formula & space group & lab value & theory & volume per atom [Å3/atom] \\
\hline
monoclinic PbTiTa2Se8 & Cm & - & PBE & 28 \\
antiperovskite Ca3PbO & - & volume = 22.77 Å³/atom (diffraction) & PBE & 23 \\